DFT results

MoNiAs [P-62m], P substituting for As (3-fold site), 1 in 9 by DFT-LDA -> D(E) averaged from about 0.4 eV below to about 0.4 eV above E_F 0.715 states/eV per atom
La3NTeSe (010) [P2_1/m], thickness t = 4.2 Å by r²SCAN+SOC -> electron work function 2.28 eV
In2TiF6 (010) [C2/m], thickness t = 15.0 Å by DFT (PBEsol) -> ionization energy 6.15 eV
La2Mo2C3 [C2/m] by vdW-DF-cx (remark: doubtful: it includes the strain energy of another functional's geometry) -> formation energy from the elements -0.27 eV/atom
D022 TaAl3 [I4/mmm] by AM05 -> D(E) averaged from about 0.4 eV below to about 0.4 eV above E_F 0.194 states/eV per atom
NaAgN2O4 (010) [Fdd2], thickness t = 8.3 Å by DFT (PBEsol) -> ionization energy 6.20 eV
GaAlSb2 [I-42d], (110) surface, 8.7 Å film by MS0 -> electron affinity (EA) 4.01 eV
CaMg5Sn6, thin film exposing the (010) face, t_film ≈ 14 Å, surface ∥ parent {110}_tet, Zn replacing the outermost Mg by r2SCAN meta-GGA -> electron work function 4.19 eV
CuGaAl [P4/nmm] by r2SCAN meta-GGA -> unit-cell parameter a 4.074 Å, cell length c 5.679 Å, mass per unit volume 5.646 g/cm^3, avg. NN distance r_NN 2.480 Å, minimum interatomic distance 2.474 Å
IrCo2 [C2/m] by PET-OMat-S (machine-learned potential) -> mean atomic volume 12.2 A^3/atom
TiS2, 2D form by HSE06 hybrid DFT -> electron affinity (EA) 5.51 eV
MgCu2SiS2Se2 [C2], neutral Mg interstitial, 32-atom cell, from the pure elements by vdW-DF-C09 (remark: doubtful: it includes the strain energy of another functional's geometry) -> energy of formation 0.67 eV
Cr4ZnGaS8 [I-4m2], neutral Zn interstitial, 28-atom cell, from the pure elements by HSE06 hybrid DFT (remark: doubtful: it includes the strain energy of another functional's geometry) -> energy of formation 1.67 eV
Nb2W2Se7Te [P1], I substituting for Se (site 3 of 7), 1 in 14 by r²SCAN+D3(BJ) -> substitutional energy 0.30 eV
Cd4HgS3Te2 [Cm] by optB86b-vdW -> calculated energy gap between occupied and unoccupied states 0.064 eV
TiCu3S4 [I-42m] by optPBE-vdW -> D(E) averaged from about 0.4 eV below to about 0.4 eV above E_F 0.724 states/eV per atom
YbPt3 [Pm-3m] by r2SCAN meta-GGA (remark: doubtful) -> mean atomic volume 16.9 A^3/atom [measured: volume 16.99 Å³/atom (diffraction)]
VPt6Pd [P4/mmm], neutral Pt monovacancy (v_Pt) (next to 8 Pt and 4 V), 32-atom supercell by r²SCAN+rVV10 -> D(E) averaged from about 0.4 eV below to about 0.4 eV above E_F 0.945 states/eV per atom
VPtS4 [C2/m] by rVV10 -> D(E) averaged from about 0.4 eV below to about 0.4 eV above E_F 0.411 states/eV per atom, electron spin polarization in an energy window around E_F 44.44 %, maximum spin magnetic moment on a single atom 1.014 μB
CdMg4O5 [I-4] by r2SCAN meta-GGA -> median optical transition energy E_med 8.950 eV
BaPdRhGe2 [I-4m2], substitutional Ag impurity at the Pd site (Ag_Pd), on 1 of 5 sublattice sites by HSE12s -> D(E) averaged from about 0.4 eV below to about 0.4 eV above E_F 0.515 states/eV per atom
Ga12Al6ON14As3 [P31m] by rMS-RPBEl -> D(E) averaged from about 0.4 eV below to about 0.4 eV above E_F 0.141 states/eV per atom
Ni5Sn (100) [Cmmm], thickness t = 5.5 Å by DFT (PBEsol) -> calculated bandgap 0.00 eV
GaAl3N3P [Pm] by r2SCAN meta-GGA -> unit-cell parameter a 5.363 Å, lattice constant b 3.297 Å, cell length c 5.738 Å
Sc2ZrNiCu2Al3 [Amm2], neutral Sc antisite on the Cu site (Sc_Cu), 36 atoms per supercell, pure elements as reference by r²SCAN+rVV10+SOC (remark: doubtful: it includes the strain energy of another functional's geometry) -> energy of formation 2.50 eV
Y3PtZn2 [P-3m1], neutral Y monovacancy (V_Y) (8-fold site), 36-atom supercell by HSE06 hybrid DFT -> D(E) averaged from about 0.4 eV below to about 0.4 eV above E_F 0.506 states/eV per atom
LaTa2Ir2 [I4/mmm] by DFT (PBEsol) -> D(E) averaged from about 0.4 eV below to about 0.4 eV above E_F 0.615 states/eV per atom
Ti6Co5 [Cmmm], neutral H in an interstitial position (H_i), 33-atom simulation cell, Ti-rich chemical potentials by r2SCAN meta-GGA (remark: doubtful: it includes the strain energy of another functional's geometry) -> energy of formation -2.41 eV
TiV6Mo5, thin film exposing the (010) face, around 13 Å thick, {110} surface in the parent cubic setting, substitutional Ta on the outermost V sites by DFT (PBEsol) -> avg. NN distance r_NN 2.613 Å, height difference Δz between the highest and lowest atoms 11.00 Å, distance from a substituent to the closest unsubstituted atom of the slab 2.625 Å
BaCu2In [R-3m] by r2SCAN meta-GGA -> unit-cell parameter a 4.520 Å, cell length c 17.06 Å
palladinite (PdO), neutral Li in an interstitial position (Li_i), 32-atom simulation cell, O-rich chemical potentials by HSE06 hybrid DFT (remark: doubtful: it includes the strain energy of another functional's geometry) -> energy of formation -0.09 eV
Sr2BN2F [Pnma], substitutional Na impurity at the Sr site (Na_Sr) (9-fold site), on 1 of 16 sublattice sites by DD-RSH-CAM (remark: doubtful: the moment doesn't fit the electron count, so bands are partly filled on this k-mesh) -> cell spin magnetic moment 0.505 μB, maximum spin magnetic moment on a single atom 0.086 μB